Simulation summary

r²SCAN run on TiTa2NbC4 (P2/m) finished: elastic constant (C44) = 246 GPa, elastic constant (C55) = 245 GPa, elastic constant (C66) = 221 GPa, elastic constant (C15) = -37.4 GPa, elastic constant (C25) = 34.4 GPa, elastic constant (C35) = -0.5 GPa
r²SCAN run on C40 TaSi2 (P6422) finished: elastic constant (C11) = 383 GPa, elastic constant (C12) = 75.9 GPa, elastic constant (C13) = 92.3 GPa, elastic constant (C33) = 493 GPa, elastic constant (C44) = 149 GPa; vs measured: C11 375.3 GPa (resonant ultrasound spectroscopy), C12 78.4 GPa (resonant ultrasound spectroscopy), C13 90.1 GPa (resonant ultrasound spectroscopy), C33 476.7 GPa (resonant ultrasound spectroscopy), C44 143.7 GPa (resonant ultrasound spectroscopy)